Calculated properties

compound & symmetry & case & functional & remark & result & measured \\
\hline
WC-type NNb & - & under an applied pressure of 7.5 GPa & DFT (PBEsol) & - & volume 10.4 Å³/atom & NNb (P-6m2) at ambient pressure: volume 10.44 Å³/atom (diffraction) \\
Co8Pd & I4/mmm & +1% (001) biaxial strain & MEAM (force field) & without LO-TO splitting & highest zone-center phonon 298 cm-1 & - \\
Bi2Ca2SSr2 & I4/mmm & -4.5% axial strain along [001] at fixed cross-section & DFT (PBEsol) & without LO-TO splitting & highest zone-center phonon 395 cm-1 & - \\
ScNbO4 & I41/a & - & DFT (r2SCAN) & - & volume 10.9 Å³/atom & - \\
SeTe7W4 & Cm & under uniaxial strain of +1.6% in the [001] direction & r²SCAN+rVV10 & - & energy relative to the unstrained cell 2.674 meV/atom; uniaxial stress, positive in tension 2.113 GPa & - \\
Cu8NbV & Cmmm & - & hybrid DFT (HSE06) & - & density of states within about 0.2 eV of the Fermi level 0.456 states/eV per atom & - \\
HfO2 & Pca21 & -2% (100) biaxial strain & DFT (r2SCAN) & - & calculated smallest direct gap 5.143 eV & unstrained HfO2 (phase not stated): smallest direct gap 5.9 eV \\
2H-AgAlO2 & - & - & DFT (PBEsol) & - & static dielectric constant 10.6 & - \\
HgMgSe3Zn & P3m1 & -1% (11-20) biaxial strain & hybrid DFT (HSE06) & - & volume 26.0 Å³/atom & - \\
delafossite AlCuO2 & R-3m & under uniaxial strain of +1% in the [0001] direction & DFT (PBEsol) & - & energy relative to the unstrained cell 1.550 meV/atom; uniaxial stress, positive in tension 5.232 GPa & - \\
Mg2STe4Zn3 & R3m & - & rev-vdW-DF2 & doubtful: it includes the strain energy of another functional's geometry & formation energy -0.68 eV/atom & - \\
CdRh2Zn3 & Cmmm & - & DFT (PBEsol) & - & calculated band gap 0.00 eV & - \\
Cd2HgSnS4 & Pmm2 & - & r²SCAN+SOC & - & calculated smallest direct gap 1.354 eV & - \\
wolframite-type MgO4W & P2/c & -0.8% (001) biaxial strain & DFT (PBEsol) & - & lowest optical phonon at the zone centre (negative if imaginary) 98.43 cm⁻¹; mean electronic relative permittivity 4.446; long-wavelength refractive index (mean over directions) 2.108 & unstrained MgO4W (P2/c): refractive index 2.0478 (at 633 nm, middle principal value, prism coupler) \\
AgBa2Cu & P4/mmm & - & MS1 & - & formation energy -0.06 eV/atom & - \\
Sc2Sn & P63/mmc & - & HISS & - & calculated band gap 0.00 eV & - \\